First-principles data

1. CsAu2Cl3 in Cmcm: r²SCAN electron effective mass 0.69 electron masses
2. ferrous selenide in Cmme, orthorhombic, at p = 2 GPa: rev-vdW-DF2 magnetic moment 0.00 μB per atom
3. C36 TiCo2 in P6_3/mmc, hexagonal, under uniaxial strain of +1% in the [0001] direction: SevenNet-l3i5 (machine-learned potential) energy relative to the unstrained cell 0.707 meV/atom, uniaxial stress, positive in tension 1.865 GPa
4. Tb5Ni2Bi in I4/mcm, tetragonal: GGA-PBE volume 25.3 Å³ per atom
5. Sr2TiNbO6 in P4/mmm: GGA-PBE lattice constant a 4.003 Å, lattice constant c 7.996 Å, density 5.341 g/cm³, mean distance to the nearest neighbour 2.145 Å, shortest distance from Nb to its first shell of neighbours 2.001 Å, longest distance from Nb to its first shell of neighbours 2.012 Å
6. potassium chromate(VI) in Cmcm, orthorhombic: r²SCAN volume 17.7 Å³ per atom; vs experimental value: K2CrO4 (Pnma): volume = 16.84 Å³/atom (diffraction)
7. MgZn3O4 in Pmm2, -1.5% biaxial strain in the (001) plane: BLYP+D3 computed smallest direct gap 1.405 eV; vs experimental value: Mg0.25Zn0.75O (alloy, wurtzite, P63mc): band gap = 3.8 eV (film, 300 K, optical absorption)
8. ZrPtPd2Ge2 in P2/m: PET-OMAD-S (machine-learned potential) bulk modulus 146 GPa